formula  symmetry  system  theory  remark  result  expt.
ordered Cd0.25Zn0.75S  P3m1, No. 156  -  r2SCAN+D4  -  computed direct gap Eg,dir 2.145 eV  Cd0.25Zn0.75S (alloy, P63mc): band gap = 3.2 eV (film, optical absorption)
In2GaAlP4  P-4m2  +1% biaxial strain in the (001) plane  GFN1-xTB (tight binding)  -  atomic volume 24.0 Å3/atom  -
SnSe2 (tin diselenide)  -  sheet  RPBE  -  IP 6.04 eV  -
Sn2Zn3O5  Imm2, No. 44  -  DFT (PBEsol)  -  ΔHf -1.38 eV atom⁻¹  -
GeSi2O6  C222, No. 21  +3.6% (100) biaxial strain  DFT (PBEsol)  doubtful  harmonic mean of the directional hole effective masses 2.617 m0  -
Ca2TiSiO6  P4/mmm, No. 123  under uniaxial strain of +1% in the [110] direction  DFT (PBE)  -  electron effective mass m* 0.55 m0  -
RuPBr  P-6m2  at 0.5 GPa  r2SCAN meta-GGA  -  magnetization M 0.63 Bohr magnetons per atom  -
ZrSi2O6  C2  -  rev-vdW-DF2  -  electron effective mass m* 0.57 m0  -
PbSi5C3Ge3  P3m1, No. 156  +2.25% [1-100] uniaxial strain, lateral dimensions fixed  r2SCAN meta-GGA  -  density of states within about 0.4 eV of the Fermi energy 0.085 states/eV per atom  -
TiPtSi2  P21/m  +0.75% biaxial strain in the (001) plane  r2SCAN meta-GGA  -  computed bandgap energy 0.00 eV  -
MoNi  P4/mmm, No. 123  -  DFT (PBEsol)  -  atomic volume 12.7 Å3/atom  -
D022 tantalum trialuminide  I4/mmm, No. 139  -  RPBE  -  density of states within about 0.2 eV of the Fermi energy 0.166 states/eV per atom; mean Fermi speed 3.449 10⁵ m/s  -
TeMoO6  -  sheet  DFT (PBE)  doubtful  electron work function 9.44 eV  -
ordered W0.5Mo0.5O3  -  sheet  r2SCAN meta-GGA  doubtful  CBM depth below vacuum 7.57 eV  -
RbAlPBr  Cc, No. 9  +1% (100) biaxial strain  vdW-DF-C09  doubtful  electron effective mass m* 0.28 m0  -
orthorhombic perovskite potassium niobate  -  under +1.5% shear between [100] and [010]  GW (G₀W₀@PBE)  -  computed direct gap Eg,dir 4.067 eV  -
LaBiAl2O6  R32, No. 155  +2% (0001) biaxial strain  r2SCAN meta-GGA  -  out-of-plane strain ε⊥ for the (0001) orientation -0.911 %  -
Cs2PbZnBr6  Pmm2  -  DFT-LDA  -  atomic volume 33.6 Å3/atom  -
Ba2ZrPbO6  P4/mmm, No. 123  -  DFT (PBE)  doubtful  harmonic mean of the directional hole effective masses 1.203 m0  -
ScGa3O6  P-3m1, No. 164  -  DFT (PBE)  -  harmonic mean of the directional hole effective masses 0.694 m0  -
BaB2S4  Cc  -  r2SCAN meta-GGA  -  electron effective mass m* 1.17 m0  -
alpha-chromia  -  ε_biax = -3% in the (0001) plane, all other strains zero  DFT (PBEsol)  -  computed direct gap Eg,dir 1.202 eV  Cr2O3 (corundum, R-3c): smallest direct gap = 3.2 eV (film, 300 K, UV-Vis-IR absorption)
Sr2BN2Br  R-3m, No. 166  -  DFT (PBEsol)  -  frequency of the lowest Γ-point optical mode (negative values denote imaginary frequencies) 52.64 cm⁻¹; mean clamped-ion dielectric constant 3.687; direction-averaged n(0) 1.920; signed birefringence (nε − nω) 0.088  -
BaAl2TiO6  R32, No. 155  -  MACE-MPA-0 (machine-learned potential)  -  atomic volume 11.2 Å3/atom  -
Sr3AlNbO7  I4mm, No. 107  -  r2SCAN meta-GGA  -  computed bandgap energy 0.41 eV  -
Cs2SiF6 (cesium hexafluorosilicate)  Fm-3m, No. 225  +2% [111] uniaxial strain, lateral dimensions fixed  r2SCAN+D3(BJ)  -  computed bandgap energy 8.10 eV  -
SrCaTi2O6  P4/mmm  at 7.5 GPa  PET-OMat-S (machine-learned potential)  -  atomic volume 11.5 Å3/atom  -
ordered Cd0.5Zn0.5Se  P3m1, No. 156  -  DFT (PBE)  -  atomic volume 26.7 Å3/atom  -
Te2SnO6  P21/c, No. 14  -  PW91  -  computed direct gap Eg,dir 3.838 eV  -
Na2Mn3P2Cl2  C2/c, No. 15  -  PET-OMat-S (machine-learned potential)  -  atomic volume 19.6 Å3/atom  -
ordered Sc0.5Al0.5N  P4/mmm, No. 123  at p = 6 GPa  SevenNet-0 (machine-learned potential)  -  bulk modulus B0 272 GPa  -
PtCuGa  F-43m, No. 216  -  DFT (PBEsol)  -  density of states within about 0.2 eV of the Fermi energy 0.405 states/eV per atom; mean Fermi speed 9.279 10⁵ m/s  -